{"compound": "2H delafossite silver aluminate", "measured": "volume = 11.09 Å³/atom (diffraction)", "method": "PBEsol", "cell volume per atom [Å3/atom]": 11.0}
{"compound": "B1 strontium sulfide", "system": "+3.6% [111] uniaxial strain", "measured": "unstrained SrS (NaCl structure, Fm-3m): smallest direct gap = 4.83 eV (2 K, at X)", "method": "GW (G0W0@PBE)", "calculated direct band gap [eV]": 4.354}
{"compound": "tetragonal tantalum phosphide (TaP)", "space_group": "No. 109", "measured": "bulk modulus = 225 GPa (synchrotron XRD in a diamond anvil cell)", "method": "PBEsol", "B0 [GPa]": 220}
{"compound": "rhombohedral Sc2Ni3S2", "space_group": "No. 166", "method": "PBE", "DOS within ~0.2 eV of EF [states/eV per atom]": 0.473}
{"compound": "HfFeSi", "space_group": "Pnma", "system": "on the lattice of HfPdSi", "method": "PBEsol", "DOS within ~0.4 eV of EF [states/eV per atom]": 0.906}
{"compound": "tetragonal Zn2MgSe3", "space_group": "No. 119", "method": "PET-OMat-S (machine-learned potential)", "remark": "without LO-TO splitting", "highest-frequency Γ mode without LO–TO splitting [1/cm]": 311}
{"compound": "zinc blende aluminum phosphide", "space_group": "No. 216", "system": "(110)-plane biaxial strain: -1.6%", "measured": "unstrained AlP (zincblende, F-43m): band gap = 2.45 eV (298 K, indirect)", "method": "GW (G0W0@LDA)", "calculated energy band gap [eV]": 2.16}
{"compound": "wurtzite aluminum nitride", "system": "uniaxial ε_[1-100] = +3%, ε⊥ = 0", "method": "PBEsol", "electron effective mass [m_e]": 0.28}